Calculated properties

We ran r2SCAN, of the electrons alone, at long wavelengths on tin(II) chloride fluoride in P4/nmm and found that its Δn is 0.253 and its optical refractive index is 2.247.
When Cs2RbInF6 in Fm-3m is calculated with HSE06 hybrid DFT, the computed minimum direct energy gap is 7.92 eV.
Measurements on CsGeTaS5 (triclinic) find a band gap of 1.99 eV. We ran HSE06 hybrid DFT on CsGeTaS5 in P1 and found that its computed minimum direct energy gap is 2.19 eV and its computed fundamental gap including spin–orbit effects is 2.13 eV.
When LiLu2CuTe4 in P21/m is calculated with r2SCAN+rVV10, the CBM effective mass is 0.50 m_0.
We ran a calculation of the electrons' pair interaction (RPA screening on LDA's bands) on Zn8Al in R-3m and found that its dimensionless screened Coulomb repulsion μ is 0.17.
When LiRhF4 in I4_1md is calculated with HSE06 hybrid DFT, the computed minimum direct energy gap is 3.79 eV.
We ran r2SCAN+rVV10 on GaZrS3 in R3m and found that its enthalpy of formation is -1.38 eV per atom.
As measured, MgAl2S4 (Pnma) has a volume of 19.10 Å³/atom (diffraction). When magnesium thioaluminate in R-3m is calculated with r2SCAN+rVV10, the mean atomic volume is 20.5 Å3/atom.
We ran r2SCAN+D4 on Li5CuI6 in P31m and found that its m*_DOS,e is 0.36 m_0, its closest approach in energy of the next band to the lowest conduction band in the vicinity of the CBM is 1.04 eV, its electron effective mass in the lightest direction is 0.35 m_0, its m*e along the heaviest axis is 0.39 m_0, its CB to CB+1 separation ΔE at the CBM k-point is 1.11 eV and its DOS effective mass md* for holes is 11.18 m_0.
When Hg2WTe2O8 in P-1 is calculated with r2SCAN meta-GGA, the density is 6.63 g/cm³, the energy above the lowest-energy combination of other phases is 41 meV/atom and the cohesive energy of the solid is 4.03 eV per atom.
When GaSnO(BO3) in Pnma is calculated with r2SCAN meta-GGA, the highest hole effective mass in any crystal direction is 2.82 m_0, the splitting between the top two valence bands at the VBM is 0.45 eV, the closest approach in energy of the next band to the lowest conduction band in the vicinity of the CBM is 0.00 eV, the minimum splitting between the top two valence bands near the VBM is 0.23 eV, the energy separation between the CBM and the opposite-spin conduction band edge is 0.00 eV and the splitting between the spin-up and spin-down valence band maxima is 0.00 eV.
When phospham in R3 is calculated with HSE06 hybrid DFT, the computed band gap is 6.90 eV.